{"compound": "ordered GeTe0.5Se0.5", "space_group": "P4/mmm, No. 123", "method": "rev-vdW-DF2", "bulk modulus B0 [GPa]": 54, "experiment": "GeTe0.5Se0.5 (alloy, R3m): bulk modulus 43 GPa (synchrotron powder XRD in a diamond anvil cell)"}
{"compound": "Ba-Zn compound Ba3Zn11", "space_group": "Immm, No. 71", "method": "DFT-PBEsol", "bulk modulus B0 [GPa]": 46}